With r2SCAN meta-GGA, we obtain for rhombohedral CsGeCl<sub>3</sub> (R3m) an atomic volume of 32.1 A^3/atom.
Calculations on MnP-type WP (Pnma) with DFT-LDA yield an atomic volume of 14.1 A^3/atom. In the lab, it shows a volume of 14.39 Å³/atom (diffraction).
Calculations on Al3Ga3As4Sb2 (Cm) with PET-OMat-S+D3(BJ) (machine-learned potential) yield an atomic volume of 24.8 A^3/atom.
With r2SCAN meta-GGA, we obtain for rock-salt CdTe an atomic volume of 28.2 A^3/atom. In experiments on CdTe (F-43m), the volume is 34.01 Å³/atom (diffraction).
With DFT (PBEsol), we obtain for Au2AlSn (P-6m2) an atomic volume of 20.3 A^3/atom.
With MACE-MPA-0 (machine-learned potential), we obtain for WZrTe<sub>8</sub> (P422) an atomic volume of 30.2 A^3/atom.
With DFT (PBE), we obtain for ordered PbGe<sub>0.5</sub>Si<sub>1.5</sub>N<sub>4</sub> (Pm) an atomic volume of 13.2 A^3/atom.
With SevenNet-l3i5 (machine-learned potential), we obtain for cubic AlCs<sub>3</sub>F<sub>6</sub> (Fm-3m) an atomic volume of 20.9 A^3/atom. Measurements on AlCs3F6 (Fm-3m) find a volume of 20.26 Å³/atom (diffraction).
With r2SCAN+rVV10, we obtain for zinc-blende GaP (F-43m) an atomic volume of 20.1 A^3/atom. In the lab, it shows a volume of 20.24 Å³/atom (diffraction).
With PET-OMAD-S (machine-learned potential), we obtain for NaCl-type NaBr an atomic volume of 26.1 A^3/atom. As measured, NaBr (Fm-3m) has a volume of 26.64 Å³/atom (diffraction).
With PBEsol+D3(BJ), we obtain for GaAl<sub>2</sub>B<sub>3</sub>N<sub>3</sub>P<sub>3</sub> (P-62m) an atomic volume of 13.7 A^3/atom.
Calculations on RuGe (Pm-3m) with AM05 yield an atomic volume of 13.5 A^3/atom.
Calculations on C (Fd-3m) with r2SCAN meta-GGA yield an atomic volume of 5.7 A^3/atom. As measured, it has a volume of 5.67 Å³/atom (diffraction).
With PET-OMAD-S (machine-learned potential), we obtain for GeSe<sub>2</sub> (I-42d) an atomic volume of 26.6 A^3/atom.
With DFT (PBEsol), we obtain for AgCaP (P-62m) an atomic volume of 19.1 A^3/atom. Experiment gives AgCaP (P-62m) a volume of 19.93 Å³/atom (diffraction).
Calculations on Ge<sub>3</sub>CSi<sub>4</sub>O<sub>16</sub> (C2) with MACE-MPA-0 (machine-learned potential) yield an atomic volume of 14.2 A^3/atom.
With revPBE, we obtain for VTaO<sub>5</sub> (P2/m) an atomic volume of 16.7 A^3/atom. Experimentally, VTaO5 (Pnma) has a volume of 16.19 Å³/atom (diffraction).
Calculations on AlInScN<sub>3</sub> (P3m1) with DFT (PBEsol) yield an atomic volume of 10.7 A^3/atom.
With PBE+D4, we obtain for rock-salt KF an atomic volume of 19.6 A^3/atom. Experimentally, it has a volume of 19.11 Å³/atom (diffraction).
Calculations on HgCd<sub>3</sub>Mg<sub>2</sub>Te<sub>6</sub> (C2) with DFT (PBEsol) yield an atomic volume of 34.0 A^3/atom.
Calculations on 2H-LaBr<sub>2</sub> with PBE+D3(BJ) yield an atomic volume of 32.9 A^3/atom. Experiment gives it a volume of 33.71 Å³/atom (diffraction).
Calculations on TiRuGe (P4/nmm) with revPBE yield an atomic volume of 16.8 A^3/atom.
With DFT (PBE), we obtain for ordered InSb<sub>0.25</sub>As<sub>0.75</sub> (P-43m) an atomic volume of 31.3 A^3/atom.
With DFT (PBE), we obtain for ordered Sn<sub>0.5</sub>Ge<sub>0.5</sub>S<sub>0.5</sub>Te<sub>0.5</sub> (Cm) an atomic volume of 27.0 A^3/atom.
Calculations on Al<sub>4</sub>CuCo (P4/mmm) with MACE-MPA-0 (machine-learned potential) yield an atomic volume of 15.5 A^3/atom.
With SevenNet-0 (machine-learned potential), we obtain for ordered Cs<sub>2</sub>PbSn<sub>0.5</sub>Ge<sub>0.5</sub>I<sub>6</sub> (Pm) an atomic volume of 47.5 A^3/atom.
Calculations on ordered Al<sub>0.5</sub>Ga<sub>0.5</sub>Sb<sub>0.25</sub>As<sub>0.75</sub> (Cmm2) with SCAN yield an atomic volume of 24.3 A^3/atom.
Calculations on Zr<sub>2</sub>HfN<sub>3</sub> (Immm) with DFT (PBEsol) yield an atomic volume of 11.6 A^3/atom.
With AM05, we obtain for HgK<sub>4</sub>P<sub>2</sub> (R-3m) an atomic volume of 35.4 A^3/atom. When it is measured, the volume is 35.78 Å³/atom (diffraction).
Calculations on ordered AlAs<sub>0.75</sub>Sb<sub>0.25</sub> (Pmm2) with GFN1-xTB (tight binding) yield an atomic volume of 22.5 A^3/atom.
Calculations on ZnMg<sub>5</sub>O<sub>6</sub> (Cmmm) with rigid-ion Morse (force field) yield an atomic volume of 9.4 A^3/atom.
With DFT (PBE), we obtain for CuTi (Pnma) an atomic volume of 14.5 A^3/atom. Measurements on CuTi (P4/mmm) find a volume of 14.08 Å³/atom (diffraction).